Computed values

Li3Fe3PdO8 (R-3m, no. 166) ((0001) plane strained biaxially by +1.6%) was studied in LDA, where its net magnetic moment μ equals 0.92 Bohr magnetons per atom.
A sheet of CuBrCl was studied in PBEsol, where its net magnetic moment μ equals 0.25 Bohr magnetons per atom.
Within r2SCAN, CsMnBi (P4/nmm) (on the lattice of RbMnBi) is found to have a net magnetic moment μ of 0.00 Bohr magnetons per atom.
MgMnGe (P4/nmm, no. 129) (uniaxial ε_[001] = -2.25%, ε⊥ = 0) was studied in LAK, where its net magnetic moment μ equals 1.09 Bohr magnetons per atom.
Co2Bi2Cr2O9 (P2_1/c, no. 14) was studied in PBE+U, where its net magnetic moment μ equals 0.00 Bohr magnetons per atom.
Within r2SCAN, CaAgCoF6 (P-31c, no. 163) is found to have a net magnetic moment μ of 0.45 Bohr magnetons per atom.
LiFeWO4 (P4_322, no. 95) was studied in PBE+U, where its net magnetic moment μ equals 0.43 Bohr magnetons per atom.
Within r2SCAN, CoNi2Pd2 (R3m, no. 160) (keeping the CoNi2Cu2 lattice) is found to have a net magnetic moment μ of 0.77 Bohr magnetons per atom.
Within vdW-DF-C09, Ru3Ga (Fm-3m, no. 225) is found to have a net magnetic moment μ of 0.31 Bohr magnetons per atom.
Within LDA, Mn2PtZn (P4mm, no. 99) (remark: not the ground state) is found to have a net magnetic moment μ of 1.60 Bohr magnetons per atom.
Within HSEsol, a 2D sheet of VSSe is found to have a net magnetic moment μ of 0.33 Bohr magnetons per atom.
Bi2FeAlO6 (R3) was studied in WC, where its net magnetic moment μ equals 0.50 Bohr magnetons per atom.
Within PBEsol, Sr2TiRuO6 (I4/m) (-1.6% biaxial strain in the (001) plane) (remark: doubtful: the run may have ended in a false, metastable or unconverged electronic or spin state) is found to have a net magnetic moment μ of 0.00 Bohr magnetons per atom.
Within PBE, Mn3Al (I4/mmm, no. 139) is found to have a net magnetic moment μ of 0.35 Bohr magnetons per atom.
Within r2SCAN, SrVF7 (P2_1/m, no. 11) is found to have a net magnetic moment μ of 0.00 Bohr magnetons per atom.
Within PBE, scheelite-type KRuO4 ((110) plane strained biaxially by +3%) is found to have a net magnetic moment μ of 0.16 Bohr magnetons per atom.
Within PBE, Fe5Co2PdNi2 (P4/mmm, no. 123) (at a pressure of 4 GPa) is found to have a net magnetic moment μ of 1.88 Bohr magnetons per atom.
Experimentally, unstrained MnNi3 (Cu3Au type (L1_2), Pm-3m) has a saturation moment per atom of 1.02 μB. Within PBE, Cu3Au-type MnNi3 ((001) plane strained biaxially by -0.75%) is found to have a net magnetic moment μ of 1.23 Bohr magnetons per atom.
In experiments on DyMn2Si2 (I4/mmm), the saturation moment per atom is 1.31 μB (ThCr2Si2 type, powder, 4.2 K, at 20 kOe, Faraday method). Within AM05+U, DyMn2Si2 (I4/mmm, no. 139) is found to have a net magnetic moment μ of 1.60 Bohr magnetons per atom.
Cr4AlPbC2 (P-6m2, no. 187) was studied in PBEsol, where its net magnetic moment μ equals 0.26 Bohr magnetons per atom.
MgCr2S4 (Fd-3m, no. 227) (keeping the CdCr2S4 lattice) was studied in LAK, where its net magnetic moment μ equals 0.86 Bohr magnetons per atom.
Within PBE, CoPd5Tl2B2 (P4/mbm, no. 127) is found to have a net magnetic moment μ of 0.00 Bohr magnetons per atom.
Within PBE, Ba2Zr2Ni3O8 (I4/mmm) is found to have a net magnetic moment μ of 0.05 Bohr magnetons per atom.
Within LDA, VHfSe2S2 (P3m1) is found to have a net magnetic moment μ of 0.17 Bohr magnetons per atom.
Within BLYP, CrSe (P63/mmc) is found to have a net magnetic moment μ of 0.01 Bohr magnetons per atom.
Within AM05, Pb2TiRuO6 (Pmm2, no. 25) is found to have a net magnetic moment μ of 0.06 Bohr magnetons per atom.
CdCo5O6 (P3m1, no. 156) (at a pressure of 8 GPa) was studied in r2SCAN, where its net magnetic moment μ equals 1.25 Bohr magnetons per atom.
NbZr2TiO8 (P-4m2, no. 115) was studied in r2SCAN, where its net magnetic moment μ equals 0.04 Bohr magnetons per atom.
Within PBEsol, Fe4Co5Ni (P4/mmm, no. 123) (uniaxial ε_[100] = +3%, ε⊥ = 0) is found to have a net magnetic moment μ of 1.99 Bohr magnetons per atom.
As measured, unstrained EuGa4 (BaAl4-type tetragonal, I4/mmm) has a saturation moment per atom of 1.4 μB (single crystal, in a saturating field, 2 K, isothermal magnetisation). EuGa4 (I4/mmm) (+4.5% biaxial strain in the (001) plane) was studied in PBE, where its net magnetic moment μ equals 1.37 Bohr magnetons per atom.
Within PBEsol, IrCo2Ni (R-3m, no. 166) (keeping the FeCo2Ni lattice) is found to have a net magnetic moment μ of 0.97 Bohr magnetons per atom.
SnSiCrO6 (R3, no. 146) (keeping the SnSiMoO6 lattice) was studied in rev-vdW-DF2, where its net magnetic moment μ equals 0.22 Bohr magnetons per atom.